crystal & symmetry & case & functional & remark & result & experimental value \\
\hline
Bi2ClS3ScSe & Cm & +1.5% biaxial strain in the (001) plane & PET-OMat-S+D3(BJ) (machine-learned potential) & doubtful: it relaxed to a cell whose proportions differ from the given one's by over 8% & volume 23.5 Å³ per atom & - \\
rock-salt GaTe & Fm-3m & - & MACE-MPA-0 (machine-learned potential) & - & volume 26.0 Å³ per atom & GaTe (C2/m): volume 29.94 Å³/atom (diffraction) \\
Cu2O4ScY & P-3m1 & - & DFT-r2SCAN & - & volume 14.1 Å³ per atom & - \\
As4Ga4NSb & R3m & - & rMS-RPBEl & doubtful: it includes the strain energy of another functional's geometry & formation energy -0.10 eV per atom & - \\
WPt4Ir3 & I4/mmm & - & DFT-r2SCAN & - & density of states within about 0.2 eV of the Fermi level 0.970 states/eV per atom & - \\
Mg3Mn3Se2Te4 & P3m1 & - & DFT-PBEsol & - & shear modulus (Hill average) 11.36 GPa; Young's modulus (Hill average) 31.37 GPa; elastic constant C11 60.48 GPa; elastic constant C12 37.66 GPa; elastic constant C13 33.74 GPa; elastic constant C33 61.15 GPa & - \\
tin (Sn) & P6/mmm & - & SOGGA & - & volume 26.3 Å³ per atom & Sn (I41/amd): volume 27.05 Å³/atom (diffraction) \\
MnNa2Se4Sn & I-4 & - & DFT-HSE06 & - & net magnetic moment 0.00 μB per atom & - \\
ZrAlFe2Ir2Ga2 & P-4m2 & - & PBEsol+DMFT & - & largest lasting moment of a d shell in the paramagnet 0.374 μB; largest instantaneous moment of a d shell 1.725 μB; mass enhancement of the quasiparticles 1.430 & - \\
ErLiNiSn & F-43m & - & DFT-r2SCAN & - & volume 17.0 Å³ per atom & - \\
Cd3CrTe4 & P-43m & - & DFT-PBEsol & - & volume 32.7 Å³ per atom & - \\
CdZn3S3Se & P3m1 & - & DFT-PBEsol & - & volume 21.3 Å³ per atom & - \\
AsAu3Ba6Sb2 & C2/m & C2/m order & DFT-PBEsol & - & volume 32.1 Å³ per atom & - \\
Pt3Ir2Co5 & P3m1 & +1.5% biaxial strain in the (0001) plane & PET-OMat-S (machine-learned potential) & - & energy relative to the unstrained cell 7.855 meV/atom; mean in-plane stress, positive in tension 6.072 GPa & - \\
Co2FeMnPt4 & Pmm2 & - & SevenNet-0 (machine-learned potential) & - & volume 13.8 Å³ per atom & - \\
I3InZn & C2/m & - & HSEsol & - & onset of strong absorption (10 per μm) 3.658 eV; reflectance at 589 nm 16.91 %; refractive index at 589 nm 2.397; extinction coefficient at 589 nm 0.000; refractive index at 193 nm 1.559; extinction coefficient at 193 nm 1.486 & - \\
Au3Ag4Ni2In3 & P3m1 & - & DFT-PBEsol & - & volume 17.1 Å³ per atom & - \\
SrGa2As2 & R-3m & - & r2SCAN+rVV10 & doubtful: it includes the strain energy of another functional's geometry & formation energy -0.77 eV per atom & - \\
Be2Pb5S5Se2 & Cm & - & DFT-PBEsol & - & formation energy -0.53 eV per atom & - \\
C5Ti4 & I4/m & - & optB88-vdW & - & theoretical band gap 0.00 eV & - \\
Ba2CdIn6 & P-3m1 & - & DFT-r2SCAN & - & bulk modulus 38 GPa & - \\
ScPb2NbO6 & P4/mmm & - & PET-OMat-S (machine-learned potential) & - & lowest optical phonon at the zone centre (negative if imaginary) -202.3 cm⁻¹ & - \\
B4Mn2W & Immm & +1.5% biaxial strain in the (010) plane & DFT-r2SCAN & doubtful & volume 8.7 Å³ per atom & - \\
Hf3Cu & Pm-3m & - & optB88-vdW & - & volume 19.3 Å³ per atom & - \\